First-principles data

Crystal  Symmetry  System  Theory  Result  experimental value
trigonal CoCuAl$_{3}$  P3m1  -  PW91  cell volume per atom 14.4 Å3/atom  -
tetragonal HfRuPdSi$_{2}$  I-4m2  -  PBE  formation enthalpy -0.68 eV per atom  -
hexagonal LiO  P6$_{3}$/mmc  3 GPa  HSEsol  calculated energy gap 4.41 eV  LiO (P63/mmc) at ambient pressure: optical gap = 3.0 eV (powder, 295 K, UV/Vis diffuse reflectance)
tetragonal RbN$_{3}$  P4/mmm  -  PET-MAD-S 1.6 (machine-learned potential)  softest optical mode frequency at q = 0 (negative if unstable) 102.6 1/cm  -